Calculated properties

Compound; Space group; Theory; Remark; Result; experiment
C15 ZrFe2; Fd-3m; revPBE; -; a 7.081 Å; a = 7.065 Å (C15)
CeIn3; No. 221; PBE0; -; mean atomic volume 26 Å^3/atom; volume = 25.80 Å³/atom (diffraction)
SrFe2As2; I4/mmm; r2SCAN+D4; without LO-TO splitting; top zone-centre optical mode 261 cm-1; highest zone-centre phonon = 264 cm⁻¹ (tetragonal ThCr2Si2 type, 300 K, polarized Raman scattering)
Ag8GeS6; Pna21; vdW-DF3-opt2; it relaxed far from the starting structure; calculated VBM–CBM gap 0.5 eV; band gap = 1.39 eV (single crystal, photocurrent quantum yield spectra)
Ba4Ge3S9Cl2; No. 173; r2SCAN+D3; -; "a 9.800 Å; lattice parameter c 12.067 Å"; a = 9.82, c = 12.054 Å (hexagonal)
K2Cd(CN)4; Fd-3m; r2SCAN+D4; -; "G_iso 2.80 GPa; polycrystalline Young's modulus E 7.98 GPa; aggregate Poisson's ratio 0.426; elastic tensor component C11 22.9 GPa; elastic tensor component C12 15.6 GPa; elastic tensor component C13 15.6 GPa"; -
defect chalcopyrite cadmium indium telluride; -; rev-vdW-DF2; -; mean atomic volume 36 Å^3/atom; volume = 34.10 Å³/atom (diffraction)
orthorhombic LaFeO3; Pnma; r2SCAN+D4; -; spin magnetic moment of Fe 3.79 Bohr magnetons; ordered moment = 4.6 μB (for Fe)
cubic potassium tantalate; -; SCAN; without LO-TO splitting; top zone-centre optical mode 516 cm-1; highest zone-centre phonon = 546 cm⁻¹ (single crystal, 300 K, hyper-Raman scattering)
Eu3In2P4; Pnnm; AM05; -; total magnetic moment per atom 2.3 Bohr magnetons per atom; -
LiSrBO3; No. 14; DFT-PBEsol; -; E_f -2.7 eV per atom; -
Ru2TiGe; Fm-3m; optB86b-vdW; -; E_f -0.7 eV per atom; -
Zr2SnC MAX phase; P63/mmc; optB88-vdW; -; "a 3.385 Å; lattice parameter c 14.610 Å"; a = 3.36, c = 14.6 Å
Ta2AlC MAX phase; No. 194; r2SCAN+D4; -; "elastic tensor component C33 355 GPa; elastic tensor component C44 164 GPa; elastic tensor component C66 113 GPa"; -
ureyite (NaCrSi2O6); -; optB88-vdW; -; bulk modulus K 123 GPa; bulk modulus = 134 GPa (with a fitted pressure derivative of 2.0, by high-pressure x-ray diffraction, on a single crystal)
lead fluoride; No. 225; r2SCANh; -; mean atomic volume 17 Å^3/atom; volume = 17.38 Å³/atom (diffraction)
K3GdF6; No. 14; DFT-PBEsol; -; E_f -3.3 eV per atom; -
YAlO3; Pnma; RPBE; of the electrons alone, at long wavelengths; "real part of the refractive index 2.03; Δn 0.0352"; refractive index = 1.95, size of the birefringence = 0.017 (single crystal, at 589 nm)
potassium trihydrogen selenite; No. 60; HSE06+D3; -; calculated VBM–CBM gap 6.3 eV; optical gap = 4.9 eV (single crystal, 298 K, approximate value, optical absorption edge)
KEuPSe4; P21/m; RPBE; -; "a 7.129 Å; b-axis lattice constant 7.165 Å; lattice parameter c 9.564 Å; angle β between lattice vectors a and c 106.98 degrees"; a = 6.847, b = 6.952, c = 9.044 Å (crystal structure refinement, on the paper's own axes)
Co2FeGa; Fm-3m; r2SCAN+D3; -; a 5.646 Å; a = 5.737 Å
stibnite-type bismuth sulfide; -; DFT (r2SCAN); -; "a 11.647 Å; lattice parameter c 11.178 Å"; a = 11.354, b = 3.991, c = 11.188 Å (diffraction, on the paper's own axes)
t-tellurium; -; r2SCAN0; -; mean atomic volume 39 Å^3/atom; volume = 33.77 Å³/atom (diffraction)
RbCuZrS3; No. 63; revPBE; -; E_f -1.2 eV per atom; -